Calculated properties

compound & symmetry & system & theory & remark & result & experimental value \\
\hline
cubic InNi$_{4}$Pd & F$\bar{4}$3m & substitutional Al impurity at the In site, 1 out of 4 & DFT (r2SCAN) & - & cell parameter a 6.680 Å; ⟨d$_{NN}$⟩ (dopant site, 16-fold coordination) 2.766 Å; relative change in volume per atom -1.550 % & - \\
monoclinic IrN$_{2}$ (iridium pernitride) & P2$_{1}$/c & substitutional Er impurity at the Ir site, 1 out of 12 & DFT (r2SCAN) & - & net μ$_{spin}$ per cell 3 Bohr magnetons; largest single-site spin moment (m$_{max}$) 2.869 Bohr magnetons & - \\
Cr$_{2}$W$_{6}$V$_{3}$ & - & (110) surface slab, ~8 Å thick, indexed on the ordered crystal's axes & DFT (PBEsol) & - & cell parameter a 2.667 Å; unit-cell edge length b 13.83 Å; average nearest-neighbor distance 2.513 Å; z$_{max}$ − z$_{min}$ of the atomic positions 7.376 Å & - \\
tetragonal Al$_{8}$CoHf$_{2}$ & P4/mmm & - & hybrid DFT (HSE06) & - & density of states N(E) averaged over approximately E$_{F}$ ± 0.4 eV 0.302 states/eV per atom & - \\
cubic AlAu$_{2}$Sc(110) surface & Fm$\bar{3}$m & d$_{slab}$ = 11.5 Å & DFT (PBEsol) & - & surface energy σ 1.28 J/m^2 & - \\
monoclinic Ir$_{2}$Lu$_{5}$ & C2/c & - & DFT (r2SCAN) & - & separation of the closest pair of atoms 2.703 Å & - \\
BaPt4Si4 & I4/m & La substituting for Ba, 1 in 4 & r²SCAN+SOC & - & density of states N(E) averaged over approximately E$_{F}$ ± 0.4 eV 0.299 states/eV per atom & - \\
tetragonal Ni$_{4}$Pd & I4/mmm & - & MEAM (force field) & - & elastic tensor component C$_{44}$ 110.3 GPa; Poisson's ratio from the Hill-averaged bulk and shear moduli 0.311; longitudinal sound speed in the polycrystalline material 5.551 km/s; polycrystalline transverse sound velocity 2.909 km/s; Debye temperature from elastic constants 425.4 K & - \\
monoclinic Hf$_{3}$Ba$_{2}$O$_{8}$ & C2/m & substitutional P impurity at the O site (site 1 of 3), 1 out of 16 & vdW-DF & - & net μ$_{spin}$ per cell 1 Bohr magnetons; largest single-site spin moment (m$_{max}$) 0.576 Bohr magnetons & - \\
trigonal InGeO$_{3}$ & P$\bar{3}$1m & - & DFT (PBEsol) & - & harmonic average of the effective mass of holes over crystal directions 0.805 m_e; Voigt–Reuss–Hill shear modulus 43.41 GPa; Young's modulus E in the Hill approximation 114.8 GPa; elastic tensor component C$_{11}$ 206.6 GPa; elastic tensor component C$_{12}$ 84.20 GPa & - \\
triclinic MnTlLi$_{2}$Br$_{6}$(100) surface & P$\bar{1}$ & d$_{slab}$ = 5.2 Å & DFT-LDA & - & magnetic moment per atom 0.40 Bohr magnetons per atom & - \\
monoclinic NiWO$_{4}$ (nickel tungstate) & P2$_{1}$/c & - & DFT (PBEsol) & - & formation energy -1.63 eV per atom & NiWO4 (P2/c): formation enthalpy -1127 kJ/mol \\
hexagonal AlGaInN$_{3}$ & P6$_{3}$mc & - & TM & - & computed largest energy gap near the Fermi level 0.928 eV; computed electronic gap between occupied and empty levels 0.928 eV & - \\
rhombohedral Zn$_{2}$Hg$_{2}$MgTe$_{5}$(11$\bar{2}$0) surface & R3m & d$_{slab}$ = 4.5 Å & HISS & - & computed energy gap 2.93 eV & - \\
tetragonal BiLa$_{2}$Te(001) surface & I4$_{1}$/amd & d$_{slab}$ = 9.7 Å & DFT-LDA & doubtful & workfunction 3.40 eV & - \\
hexagonal InZn$_{3}$Ag$_{3}$ & P6$_{3}$/m & - & DFT (r2SCAN) & - & cell parameter a 7.583 Å; lattice parameter c 4.676 Å; ρ$_{calc}$ 9.049 g/cm³; average nearest-neighbor distance 2.722 Å; separation of the closest pair of atoms 2.689 Å & - \\
Ca2AuGa & Amm2 & - & hybrid DFT (HSE06) & - & density of states N(E) averaged over approximately E$_{F}$ ± 0.2 eV 0.668 states/eV per atom; average Fermi velocity 5.282 10⁵ m/s & - \\
TaNb4VC3 & P3m1 & Ge substituting for C (next to 3 Nb and 3 V), 1 in 12 & DFT (r2SCAN) & - & density of states N(E) averaged over approximately E$_{F}$ ± 0.4 eV 0.529 states/eV per atom & - \\
tetragonal Ru$_{5}$TaSi$_{4}$(110) surface & P4/mmm & d$_{slab}$ = 6.2 Å & DFT (r2SCAN) & - & surface energy σ 2.08 J/m^2 & - \\
monoclinic Ag$_{4}$Au$_{3}$Mg$_{2}$ & C2/m & - & LDA (VWN) & - & computed energy gap 0.00 eV & - \\
monoclinic Pd$_{7}$MgSb$_{2}$As$_{2}$ & C2/m & substitutional P impurity at the As site, 1 out of 8 & r²SCAN+rVV10+SOC & doubtful: it includes the strain energy of another functional's geometry & substitutional energy -0.27 eV & - \\
BiSF & P3m1 & sheet, 1 layer & DFT-LDA & doubtful & ionization potential (IP) 7.21 eV & - \\
trigonal MoWTa$_{2}$S$_{8}$ & P3m1 & - & HSE06+D3(BJ) & - & density of states N(E) averaged over approximately E$_{F}$ ± 0.4 eV 0.277 states/eV per atom & - \\
FeOCl-type zirconium nitride chloride & - & 2D sheet, 2 monolayers & r²SCAN+rVV10 & - & electron affinity 4.51 eV & - \\